Calculated properties

* CoZnO₂ (P3m1), ordering with P3m1 symmetry, 17% of pairs unlike: SCAN net magnetic moment 0.75 μB per atom
* Sr₄Mn₂O₇ (Cmce): r2SCAN net magnetic moment 0.00 μB per atom
* V3SbO6 (R3): r2SCAN net magnetic moment 0.21 μB per atom
* Fe₃Sn (Fm3̄m): MS2 net magnetic moment 1.67 μB per atom [lab value: Fe3Sn (P63/mmc): net moment = 1.7 μB/atom (at 2 K, by SQUID magnetometry, on a single crystal)]
* K2MnF4 (I4/mmm), +1.5% uniaxial strain along [110]: PBEsol net magnetic moment 0.00 μB per atom
* RhCoAu₂ (C2/m), in the unit cell of RhCoPt₂: PBE net magnetic moment 0.59 μB per atom
* Sr3Ni2O5 (Immm), -1.2% biaxial strain in the (100) plane: PBE net magnetic moment 0.05 μB per atom
* BiFe₂CoO₆ (P2₁/c): PBE+U net magnetic moment 0.00 μB per atom
* NiAg (R3̄m), in the unit cell of NiCu: vdW-DF2 net magnetic moment 0.07 μB per atom
* NiV2O6 (P-1): HSE06 net magnetic moment 0.22 μB per atom
* TiMoPt₃Co₃ (P4̄m2), in the unit cell of TiMoRu₃Co₃: PBE net magnetic moment 0.13 μB per atom
* TiSi₂C₂Sn (P3m1): LDA net magnetic moment 0.03 μB per atom
* TaReS₃Se (P3m1): PBEsol net magnetic moment 0.02 μB per atom
* LaTiAl₂O₆ (Imm2), in the unit cell of LaYAl₂O₆: r2SCAN net magnetic moment 0.10 μB per atom
* Ru4Co3Ni (P4/mmm), on the lattice of Fe4Co3Ni: PBE net magnetic moment 0.61 μB per atom
* Bi₂FeAlO₆ (C2/m), at a pressure of 4 GPa: AM05 (remark: doubtful) net magnetic moment 0.25 μB per atom